CrVMoO7 [P-1]
functional: r²SCAN+U
largest atomic moment: 2.34 μB
magnetisation: 0.00 T
lead of parallel spins over the best other order: -5 meV per magnetic atom

trigonal Sr3Fe3SbSi2O14 [P321, no. 150]
functional: r²SCAN+U
remark: the magnetic order is undecided
largest atomic moment: 3.83 μB
magnetisation: 0.19 T
lead of parallel spins over the best other order: -16 meV per magnetic atom
lab value: ordered moment = 4.31 μB (for Fe, 1.8 K, neutron powder diffraction)